{"compound": "Co4HfSc3", "space_group": "No. 47", "system": "neutral V_{Sc} center (8-fold site), 32-atom cell, μ_i = μ_i(pure element)", "method": "r2SCAN", "formation energy E_f [eV]": 4.48}
{"compound": "Co2NiSi2Ti(100) surface", "space_group": "No. 31", "system": "5.4 Å slab", "method": "HISS", "density of states within about 0.2 eV of the Fermi energy [states/eV per atom]": 0.371}
{"compound": "A15 AuTa3", "method": "SG4", "mean atomic volume [Å³/atom]": 17.4, "observed": "volume 17.78 Å³/atom (diffraction)"}
{"compound": "InAlB2P4", "space_group": "Pmm2", "system": "neutral Al-on-P antisite (site 2 of 3), 32-atom cell", "method": "PBEsol", "theoretical HOMO-LUMO energy gap ΔE_HL [eV]": 0.071}
{"compound": "AuRbSe3U(110) surface", "space_group": "No. 63", "system": "7.9 Å slab", "method": "r2SCAN", "magnetization M [μ_B/atom]": 0.33}
{"compound": "O4Sr5(101) surface", "space_group": "No. 87", "system": "8.8 Å slab", "method": "LDA", "remark": "doubtful: it includes the strain energy of another functional's geometry", "surface energy per unit area [J/m²]": 0.64}
{"compound": "CoFeNi5Pt", "space_group": "No. 71", "method": "HISS", "remark": "doubtful: the cell isn't fully relaxed", "mean atomic volume [Å³/atom]": 12.5}
{"compound": "In6N2PAs3", "space_group": "P1", "system": "neutral N vacancy (site 2 of 2), 24-atom cell", "method": "r2SCAN", "average outward movement of the atoms coordinating the defect site [Å]": 0.069, "maximum host-atom displacement Δr_max [Å]": 0.630}